DFT results

- YSc2SnC (P4/mmm): r2SCAN-L average volume per atom 20.1 Å³/atom
- Pt2NiGa (P4/mmm): PBEsol elastic tensor component C13 188.3 GPa, elastic tensor component C33 291.3 GPa, elastic tensor component C44 101.6 GPa, largest single-site spin moment (m_max) 0.001 Bohr magnetons, Voigt-Reuss-Hill Poisson ratio ν_VRH 0.331, polycrystalline P-wave velocity 4.684 km s⁻¹
- Sn4Se5S (C2/m): PBEsol average volume per atom 26.6 Å³/atom
- Hf3Zr3CoSb2 (P-62m): SG4 average volume per atom 20.3 Å³/atom
- L12 FePd3, -2.4% axial strain in the [110] direction: HSE06 mean density of states in a window of roughly ±0.2 eV centred on E_F 0.324 states/eV per atom, spin polarisation near the Fermi level -51.79 %, largest single-site spin moment (m_max) 3.852 Bohr magnetons, strain energy 5.054 meV/atom, uniaxial stress (tension positive) -5.226 GPa [lab value: unstrained FePd3 (ordered AuCu3 type, Pm-3m): ordered moment 2.73 μB (for Fe)]
- MnFeCoNi (Pmmm), at p = 3 GPa: MACE-MPA-0 (machine-learned potential) average volume per atom 11.3 Å³/atom
- ScNb2Al4 (I4/mmm): PET-OMat-S (machine-learned potential) G_H 70.65 GPa, modulus of elasticity (Hill average) 173.6 GPa, elastic tensor component C11 194.9 GPa, elastic tensor component C12 74.19 GPa, elastic tensor component C13 65.77 GPa, elastic tensor component C33 163.3 GPa
- Pb4H6Cl10Si4 (P-1): HISS calculated band-gap energy 3.25 eV
- Sn3Ni2 (P-3m1): mBEEF calculated band-gap energy 0.00 eV
- Al4AsSb3 (I-42m): PET-OMat-S (machine-learned potential) (remark: without LO-TO splitting) highest phonon wavenumber at q = 0 (without LO–TO splitting) 340 1/cm
- gamma-titanium aluminide: MACE-MPA-0 (machine-learned potential) lowest zone-center optical phonon frequency (negative if imaginary) 227.3 1/cm
- Ti3InO (Cmcm), at 9 GPa: PBEsol+DMFT maximum PM-phase persistent d-shell moment 0.212 Bohr magnetons, maximum instantaneous local moment of a d shell 1.641 Bohr magnetons, mass enhancement factor 1.276